DFT results

At the DFT-PBEsol level, the (11-20) face of LiCuHBr (R3m) (t_film = 3.8 Å) shows an ionization potential of 5.33 eV. At the DFT-PBE level, a (110) film of BaS (about 11 Å thick, with Sr for the outermost Ba) shows an ionization potential of 4.09 eV. According to optB86b-vdW, the (11-20) face of ordered Sn0.5Ge0.25Si0.25 (R3m) (H-terminated 8.6 Å slab) has an ionization potential of 4.69 eV. According to MS2, the (11-20) face of ordered Ga0.5Al0.5P (R3m) (t_film = 7.7 Å) has an ionization potential of 5.88 eV. At the DFT (LDA) level, the (11-20) surface of ScGaN2 (P3m1) (10.2 Å film) shows an ionization potential of 4.66 eV. At the HSE06@PBE level, the (100) face of In2AlN3 (Cmc21) (t_film = 15.3 Å) shows an ionization potential of 6.03 eV. According to r2SCAN+D3(BJ), the (111) surface of vacancy-ordered double perovskite Cs2PbCl6 (Fm-3m) (12.5 Å film) has an ionization potential of 7.33 eV. According to DFT-PBE, the (100) surface of anatase-type ZrO2 (I41/amd) (8.1 Å film) has an ionization potential of 6.73 eV. According to HSE06@PBE, the (0001) surface of alpha-quartz GeO2 (P3121) (7.7 Å film) has an ionization potential of 9.63 eV. At the DFT-PBEsol level, the (11-20) surface of In2NAs (P3m1) (5.8 Å film) shows an ionization potential of 4.97 eV. At the DFT (LDA) level, a sheet of GeSe shows an ionization potential of 4.80 eV. At the HSE06@PBE level, the (001) face of PtPdSe4 (P21/c) (t_film = 8.9 Å) shows an ionization potential of 5.33 eV. According to HSE06@PBE, a thin (110)-oriented layer of cadmium sulfide (CdS) (around 15 angstroms thick, outermost sulfur swapped out for tellurium) has an ionization potential of 5.45 eV. According to PBEsol+D3(BJ), a sheet of LiBiCl2Br2 (Cmmm) (1 layer) has an ionization potential of 6.73 eV. According to r2SCAN+D3(BJ), a 2D sheet of 2H-tungsten disulfide (number of layers: 2) has an ionization potential of 5.47 eV. In the lab, WS2 (R3m) shows an ionisation energy of 5.74 eV (film, 1 layer). According to DFT-r2SCAN, the (001) face of hafnium oxide (HfO2) (Pbca) (t_film = 5.1 Å) has an ionization potential of 7.61 eV.